Calculated properties

ZrMoCN (R3m)
functional: MACE-MPA-0 (machine-learned potential)
volume per atom: 11.3 Å³ per atom

wurtzite boron phosphide, +0.5% (0001) biaxial strain
functional: SCAN
volume per atom: 11.7 Å³ per atom
experiment: unstrained BP (F-43m): volume = 11.77 Å³/atom (diffraction)

CdI2-type MgBr2 (P-3m1)
functional: PBE+D3(BJ)
volume per atom: 26.3 Å³ per atom

zinc (#69)
functional: DFT-PBEsol
volume per atom: 14.6 Å³ per atom
experiment: Zn (P63/mmc): volume = 15.21 Å³/atom (diffraction)

ZnMgSi₂Sb₄ (#82)
functional: MACE-MPA-0 (machine-learned potential)
volume per atom: 29.7 Å³ per atom

zinc-blende indium(III) antimonide (#216), ε_[111] = +1.6%, uniaxial
functional: CHGNet 0.3.0+D3(BJ) (machine-learned potential)
volume per atom: 35.2 Å³ per atom
experiment: unstrained InSb (F-43m): volume = 34.12 Å³/atom (diffraction)

Ti₃ZrO₈ (#21), ε_[010] = +1.5%, uniaxial
functional: GFN1-xTB (tight binding)
volume per atom: 10.9 Å³ per atom

TiSnBa₂O₆ (#38)
functional: PET-OMAD-S (machine-learned potential)
volume per atom: 13.5 Å³ per atom